* α-bismuth ferrite, pressurized to 20 GPa: PBE0 theoretical Eg (direct) 3.907 eV, maximum site-projected spin moment 4.079 μ_B [lab value: BiFeO3 (perovskite, R3c) at ambient pressure: ordered moment 3.7 μB (for Fe, neutron diffraction)]
* calcium disilicide [P4_132]: r²SCAN mean atomic volume 21.4 Å3/atom [lab value: CaSi2 (P-3m1): volume 22.25 Å³/atom (diffraction)]
* tantalum tungsten molybdenum sulfide Ta2WMoS8 [Cm]: r²SCAN DOS within ~0.4 eV of EF 0.370 states/eV per atom
* VPtS2Se2 [Pm]: GGA-PBE maximum site-projected spin moment 1.327 μ_B